Computed values

Experimentally, BeO (wurtzite, P63mc) has a band gap of 10.6 eV. With GW (G0W0 from HSE06), we obtain for beryllium oxide (BeO) (P6₃/m) a calculated band gap of 9.5 eV. With HSEsol+SOC, we obtain for Ag₃H₂F (Immm) (at 1.5 gigapascals) a calculated band gap of 0.0 eV. Calculations on CsRbOsO₂F₄ (Cm) with B1WC yield a calculated band gap of 2.9 eV. With DD-r2SCANH+SOC, we obtain for ordered Cs₀.₅Rb₀.₅In₀.₅Ga₀.₅O₂ (I4̄) a calculated band gap of 5.4 eV. With mBEEF, we obtain for WAgNi4 (F-43m) a calculated band gap of 0.0 eV. With DD-r2SCANH+SOC, we obtain for BiTlF₆ (R3̄) a calculated band gap of 5.3 eV. Calculations on Sn₃TeSe₈ (R3̄m) with HSE06 hybrid DFT (remark: doubtful) yield a calculated band gap of 0.3 eV. Experimentally, VH0.5 (alloy) has a band gap of 0 eV (a metal, no gap). Calculations on divanadium hydride (V₂H) (I4₁/amd) with HSE06 hybrid DFT yield a calculated band gap of 0.0 eV. With DD-r2SCANH, we obtain for ZnCdC2N4 (P2/m) a calculated band gap of 4.0 eV. With HSE06 hybrid DFT, we obtain for LiRh₂Ge (Immm) a calculated band gap of 0.0 eV. With HSE06 hybrid DFT, we obtain for Mg₃Pt₂Au (P4/mmm) (-0.75% biaxial strain parallel to (110)) a calculated band gap of 0.0 eV. With DD-r2SCANH, we obtain for Cs₂TiSe₃ (Cmcm) a calculated band gap of 2.5 eV. With rVV10, we obtain for PtTiNb₂S₈ (P3m1) a calculated band gap of 0.0 eV. Calculations on ordered Mg₁.₅Zn₀.₅SiO₄ (R3̄m) with v2-sregTM yield a calculated band gap of 4.0 eV. In the lab, LaAlO3 (R-3c) shows a band gap of 5.6 eV (single crystal, optical measurement). Calculations on rhombohedral perovskite lanthanum aluminate with r2SCANh yield a calculated band gap of 5.2 eV. With rVV10, we obtain for ordered In₁.₅Al₀.₅S₃ (Cm) (strained +1.2% in shear between [100] and [010]) (remark: doubtful: the cells may differ in a second way, such as a distortion that only some of them made, so their differences needn't come from the stated change) a calculated band gap of 0.8 eV. With HSE06 hybrid DFT, we obtain for Y₂ScIn₂ (Immm) a calculated band gap of 0.0 eV. Calculations on Sc3Pd2Ga3Si (P-62m) (on the lattice of Sc3Pd2Al3Si) with DFT (PBEsol) yield a calculated band gap of 0.0 eV. With DFT (PBEsol), we obtain for TaTi3CN3 (P4mm) a calculated band gap of 0.0 eV. Calculations on Cu₂AgAu (P2/m) with MS-PBEl yield a calculated band gap of 0.0 eV. Calculations on Mg2Zn4Se5Te (P3m1) with DFT (PBEsol) yield a calculated band gap of 0.7 eV. Calculations on Cu3Au-type PtNi₃ (-1% biaxial strain parallel to (110)) with DFT (PBEsol) yield a calculated band gap of 0.0 eV. With HISS, we obtain for Cu₃Ag (P6̄m2) a calculated band gap of 0.0 eV. Calculations on Y₂Ir₂Cu (Immm) with r2SCAN meta-GGA yield a calculated band gap of 0.0 eV. With HSE06 hybrid DFT, we obtain for LiSn₂Br₅ (P1̄) (constrained to the LiSn₂Cl₅ lattice) a calculated band gap of 2.5 eV. Calculations on NaBeSb (P6₃/mmc) with HSE06 hybrid DFT yield a calculated band gap of 1.5 eV. With HSE06 hybrid DFT, we obtain for ordered Mg₀.₂Hg₀.₈S₀.₈Se₀.₂ (R3m) (under biaxial strain of +1.6% in the (0001) plane, other dimensions fixed) a calculated band gap of 0.7 eV. Calculations on Sc₂ZrMg (Pmm2) with HSE06 hybrid DFT yield a calculated band gap of 0.0 eV. Calculations on AlB4N5 (I-4m2) (-2.25% biaxial strain in the (001) plane, other dimensions held) with HSE06 hybrid DFT yield a calculated band gap of 4.5 eV. With HISS, we obtain for ordered Sr₂AsCl₀.₅Br₀.₅ (P2/m) (+1% biaxial strain parallel to (100)) a calculated band gap of 2.3 eV. With r2SCAN meta-GGA, we obtain for cubic manganese hexafluorozirconate (Fm3̄m) (-0.5% biaxial strain parallel to (001)) a calculated band gap of 3.4 eV. Calculations on VTl₂F₄ (I4/mmm) (+0.8% biaxial strain parallel to (001)) with HISS (remark: doubtful) yield a calculated band gap of 2.1 eV.